Q: What does PET-OMat-S (machine-learned potential) give for Mg7S6Se (Imm2)?
A: The VRH shear modulus G is 18.78 GPa, the Young's modulus E in the Hill approximation is 50.42 GPa, the ν_H is 0.343, the polycrystalline P-wave velocity is 5.945 km/s, the polycrystalline transverse sound velocity is 2.910 km/s and the elastic-constant Debye temperature T_D is 339.2 K.

Task: estimate the vdW-DF-cx result for GeSnO2 (P4mm).
Answer: VRH shear modulus G 22.57 GPa, Young's modulus E in the Hill approximation 57.61 GPa, single-crystal elastic constant C11 99.17 GPa, single-crystal elastic constant C12 94.78 GPa and single-crystal elastic constant C13 12.89 GPa

Task: estimate the MACE-MPA-0 (machine-learned potential) result for Zn2HfGeO6 (R3).
Answer: VRH shear modulus G 85.59 GPa, Young's modulus E in the Hill approximation 218.8 GPa, single-crystal elastic constant C11 326.5 GPa, single-crystal elastic constant C12 136.6 GPa, single-crystal elastic constant C13 97.91 GPa and single-crystal elastic constant C33 211.8 GPa

Q: What does rev-vdW-DF2 give for ZrSSe (P3m1, No. 156) (on the lattice of SnSSe)?
A: The VRH shear modulus G is 22.74 GPa, the Young's modulus E in the Hill approximation is 54.51 GPa, the single-crystal elastic constant C11 is 104.3 GPa, the single-crystal elastic constant C12 is 17.53 GPa and the single-crystal elastic constant C13 is 7.83 GPa.

Q: What does MACE-MPA-0 (machine-learned potential) give for the scandium iron antimonide Sc₅FeSb₃ (P6₃/mcm, No. 193)?
A: The VRH shear modulus G is 33.93 GPa, the Young's modulus E in the Hill approximation is 86.72 GPa, the single-crystal elastic constant C11 is 133.1 GPa, the single-crystal elastic constant C12 is 59.11 GPa, the single-crystal elastic constant C13 is 29.84 GPa and the single-crystal elastic constant C33 is 97.18 GPa.

Measurements on unstrained CaTiO3 (Pnma) find a shear modulus of 106 GPa (ultrasonic interferometry).
Task: estimate the PW91 result for the calcium titanium oxide CaTiO₃ (Pm3̄m, No. 221) (on the lattice of SrTiO3).
Answer: VRH shear modulus G 97.17 GPa, Young's modulus E in the Hill approximation 239.4 GPa, single-crystal elastic constant C11 285.8 GPa, single-crystal elastic constant C12 80.49 GPa and single-crystal elastic constant C44 93.68 GPa

Q: What does PET-OMat-S (machine-learned potential) give for cubic Laves phase ThOs₂?
A: The VRH shear modulus G is 18.96 GPa, the Young's modulus E in the Hill approximation is 55.17 GPa, the single-crystal elastic constant C11 is 216.9 GPa, the single-crystal elastic constant C12 is 197.8 GPa, the single-crystal elastic constant C44 is 29.91 GPa and the ν_H is 0.455.

Q: What does PET-MAD-S 1.6 (machine-learned potential) give for Nb2Se8I (I422)?
A: The VRH shear modulus G is 8.51 GPa, the Young's modulus E in the Hill approximation is 22.13 GPa, the single-crystal elastic constant C11 is 25.32 GPa, the single-crystal elastic constant C12 is 12.70 GPa, the single-crystal elastic constant C13 is 5.38 GPa and the single-crystal elastic constant C33 is 82.36 GPa.

Q: What does MACE-MPA-0 (machine-learned potential) give for the zinc zirconium bismuth arsenide Zn₄ZrBi₂As₂ (P4/mmm, No. 123)?
A: The VRH shear modulus G is 13.99 GPa, the Young's modulus E in the Hill approximation is 38.37 GPa, the single-crystal elastic constant C11 is 65.38 GPa, the single-crystal elastic constant C12 is 41.67 GPa, the single-crystal elastic constant C13 is 39.20 GPa and the single-crystal elastic constant C33 is 78.73 GPa.

Task: estimate the PET-OMAD-S (machine-learned potential) result for the Li-Au-Pt-Cd compound Li₂AuPtCd₄ (R3m, No. 160).
Answer: VRH shear modulus G 18.16 GPa, Young's modulus E in the Hill approximation 50.03 GPa, single-crystal elastic constant C11 125.7 GPa, single-crystal elastic constant C12 54.56 GPa, single-crystal elastic constant C13 26.97 GPa and single-crystal elastic constant C33 142.9 GPa

Q: What does PET-OMat-S (machine-learned potential) give for Sb₂AlP₃ (P3̄m1, No. 164)?
A: The VRH shear modulus G is 42.71 GPa, the Young's modulus E in the Hill approximation is 109.2 GPa, the single-crystal elastic constant C11 is 135.8 GPa, the single-crystal elastic constant C12 is 48.34 GPa, the single-crystal elastic constant C13 is 61.15 GPa and the single-crystal elastic constant C33 is 125.6 GPa.

Q: What does PET-OMat-S (machine-learned potential) give for ZrTa5C6 (P-3m1)?
A: The VRH shear modulus G is 183.3 GPa, the Young's modulus E in the Hill approximation is 454.7 GPa, the single-crystal elastic constant C11 is 526.8 GPa, the single-crystal elastic constant C12 is 162.2 GPa, the single-crystal elastic constant C13 is 191.0 GPa and the single-crystal elastic constant C33 is 487.2 GPa.

Task: estimate the MACE-MPA-0 (machine-learned potential) result for Li2BiAsO6 (P4/m).
Answer: VRH shear modulus G 49.31 GPa, Young's modulus E in the Hill approximation 129.7 GPa, single-crystal elastic constant C11 173.5 GPa, single-crystal elastic constant C12 127.7 GPa, single-crystal elastic constant C13 48.22 GPa and single-crystal elastic constant C33 259.3 GPa

Task: estimate the DFT-PBE result for HgSiNP (P3m1, No. 156).
Answer: VRH shear modulus G 42.44 GPa, Young's modulus E in the Hill approximation 109.6 GPa, single-crystal elastic constant C11 139.7 GPa, single-crystal elastic constant C12 51.32 GPa, single-crystal elastic constant C13 49.26 GPa and single-crystal elastic constant C33 219.7 GPa

Task: estimate the Tersoff (force field) result for ordered Si₀.₅Ge₀.₅ (P6₃mc, No. 186) (started as P63mc).
Answer: VRH shear modulus G 56.22 GPa, Young's modulus E in the Hill approximation 138.6 GPa, single-crystal elastic constant C11 165.4 GPa, single-crystal elastic constant C12 53.77 GPa, single-crystal elastic constant C13 40.47 GPa and single-crystal elastic constant C33 176.2 GPa

Experiment gives ZnS (F-43m) a shear modulus of 31.2 GPa (β), a Young's modulus of 74.5 GPa (Cleartran), a C11 of 107.9 GPa (cubic, single crystal, 298 K), a C12 of 67 GPa (cubic) and a C44 of 45.1 GPa (cubic, single crystal, 298 K, adiabatic).
Task: estimate the DFT-PBE result for zinc-blende ZnS.
Answer: VRH shear modulus G 33.20 GPa, Young's modulus E in the Hill approximation 86.04 GPa, single-crystal elastic constant C11 97.43 GPa, single-crystal elastic constant C12 56.56 GPa and single-crystal elastic constant C44 45.97 GPa

Q: What does DFT (LDA) give for In₃AsSb₂ (I4̄m2, No. 119) (remark: doubtful)?
A: The VRH shear modulus G is 21.55 GPa, the Young's modulus E in the Hill approximation is 56.57 GPa, the single-crystal elastic constant C11 is 82.02 GPa, the single-crystal elastic constant C12 is 29.30 GPa, the single-crystal elastic constant C13 is 39.95 GPa and the single-crystal elastic constant C33 is 69.71 GPa.

Q: What does MACE-MPA-0 (machine-learned potential) give for W4Ta3 (C2/m)?
A: The VRH shear modulus G is 103.5 GPa and the Young's modulus E in the Hill approximation is 279.2 GPa.

Experiment gives ZnO (P63mc) a shear modulus of 45.5 GPa (single crystal, 298 K) and a Young's modulus of 123.6 GPa (single crystal, 298 K).
Q: What does SCAN give for ZnO (F-43m)?
A: The VRH shear modulus G is 54.73 GPa, the Young's modulus E in the Hill approximation is 147.3 GPa, the single-crystal elastic constant C11 is 206.3 GPa, the single-crystal elastic constant C12 is 135.6 GPa and the single-crystal elastic constant C44 is 73.36 GPa.

Q: What does PET-OMAD-S (machine-learned potential) give for GaBi (F-43m) (on the lattice of GaSb)?
A: The VRH shear modulus G is 12.03 GPa, the Young's modulus E in the Hill approximation is 33.98 GPa, the single-crystal elastic constant C11 is 73.62 GPa, the single-crystal elastic constant C12 is 60.56 GPa, the single-crystal elastic constant C44 is 18.08 GPa and the ν_H is 0.413.

In the lab, ZnY (Pm-3m) shows a C11 of 99.7 GPa (single crystal, single-crystal measurement), a C12 of 46.5 GPa (single crystal, single-crystal measurement) and a C44 of 47.3 GPa (single crystal, single-crystal measurement).
Q: What does MACE-MPA-0 (machine-learned potential) give for B2 ZnY (Pm3̄m, No. 221)?
A: The VRH shear modulus G is 31.19 GPa, the Young's modulus E in the Hill approximation is 79.11 GPa, the single-crystal elastic constant C11 is 83.08 GPa, the single-crystal elastic constant C12 is 43.72 GPa, the single-crystal elastic constant C44 is 42.48 GPa and the ν_H is 0.268.

Q: What does PET-OMat-S (machine-learned potential) give for ordered PtGe₀.₅Si₀.₅ (P2₁/m, No. 11)?
A: The VRH shear modulus G is 50.21 GPa and the Young's modulus E in the Hill approximation is 135.9 GPa.

Experiment gives Co (Fm-3m) a Young's modulus of 199.7 GPa (β (fcc), 298 K), a C11 of 225 GPa (298 K), a C12 of 160 GPa (298 K) and a C44 of 92 GPa (298 K). Experiment gives Co (P63/mmc) a shear modulus of 79.3 GPa.
Q: What does MACE-MPA-0 (machine-learned potential) give for face-centered cubic Co?
A: The VRH shear modulus G is 105.5 GPa, the Young's modulus E in the Hill approximation is 270.4 GPa, the single-crystal elastic constant C11 is 292.8 GPa, the single-crystal elastic constant C12 is 162.9 GPa and the single-crystal elastic constant C44 is 146.1 GPa.

Q: What does PET-OMat-S (machine-learned potential) give for Mn3Fe3Pb2 (P-6m2)?
A: The VRH shear modulus G is 40.10 GPa, the Young's modulus E in the Hill approximation is 98.22 GPa, the single-crystal elastic constant C11 is 105.0 GPa, the single-crystal elastic constant C12 is 34.62 GPa, the single-crystal elastic constant C13 is 31.09 GPa and the single-crystal elastic constant C33 is 133.6 GPa.

Q: What does PET-OMat-S (machine-learned potential) give for the Pr-Tl compound PrTl₃ (Pm3̄m, No. 221) (remark: not the ground state)?
A: The VRH shear modulus G is 13.85 GPa, the Young's modulus E in the Hill approximation is 37.53 GPa, the single-crystal elastic constant C11 is 52.26 GPa, the single-crystal elastic constant C12 is 38.35 GPa, the single-crystal elastic constant C44 is 21.91 GPa and the ν_H is 0.354.

Task: estimate the PET-OMAD-S (machine-learned potential) result for the hafnium silver silicide HfAgSi₂ (P4/nmm, No. 129).
Answer: VRH shear modulus G 68.11 GPa, Young's modulus E in the Hill approximation 174.1 GPa, single-crystal elastic constant C11 206.5 GPa, single-crystal elastic constant C12 127.9 GPa, single-crystal elastic constant C13 90.31 GPa and single-crystal elastic constant C33 167.2 GPa

Task: estimate the Stillinger-Weber (force field) result for Cd₃Hg₄S₄Se₃ (R3m, No. 160).
Answer: VRH shear modulus G 27.45 GPa, Young's modulus E in the Hill approximation 71.37 GPa, single-crystal elastic constant C11 99.12 GPa, single-crystal elastic constant C12 40.55 GPa, single-crystal elastic constant C13 38.08 GPa and single-crystal elastic constant C33 103.0 GPa

Task: estimate the DFT-PBE result for ordered Sn₀.₂Ge₀.₄Si₀.₄ (R3m, No. 160) (remark: doubtful).
Answer: VRH shear modulus G 39.60 GPa, Young's modulus E in the Hill approximation 97.58 GPa, single-crystal elastic constant C11 113.2 GPa, single-crystal elastic constant C12 35.67 GPa, single-crystal elastic constant C13 29.40 GPa and single-crystal elastic constant C33 131.3 GPa

Task: estimate the MACE-MPA-0 (machine-learned potential) result for Cd₃SSe₂ (P3̄m1, No. 164).
Answer: VRH shear modulus G 27.33 GPa, Young's modulus E in the Hill approximation 71.40 GPa, single-crystal elastic constant C11 95.96 GPa, single-crystal elastic constant C12 42.74 GPa, single-crystal elastic constant C13 44.66 GPa and single-crystal elastic constant C33 96.66 GPa

Q: What does PET-OMAD-S (machine-learned potential) give for Ge4SSeTe2 (C2/m)?
A: The VRH shear modulus G is 31.92 GPa, the Young's modulus E in the Hill approximation is 81.12 GPa, the ν_H is 0.271, the polycrystalline P-wave velocity is 4.130 km/s, the polycrystalline transverse sound velocity is 2.317 km/s and the elastic-constant Debye temperature T_D is 270.2 K.

Task: estimate the DFT (LDA) result for ordered In₀.₅Ga₀.₅N (P3m1, No. 156) (on the lattice of InAlN2).
Answer: VRH shear modulus G 71.76 GPa, Young's modulus E in the Hill approximation 191.6 GPa, single-crystal elastic constant C11 290.3 GPa, single-crystal elastic constant C12 141.2 GPa and single-crystal elastic constant C13 130.9 GPa

Q: What does PET-OMAD-S (machine-learned potential) give for AlAg (R-3m)?
A: The VRH shear modulus G is 45.72 GPa, the Young's modulus E in the Hill approximation is 120.5 GPa, the relative total energy (P4/mmm phase taken as zero) is -65.05 meV/atom, the ν_H is 0.318, the polycrystalline P-wave velocity is 4.969 km/s and the polycrystalline transverse sound velocity is 2.565 km/s.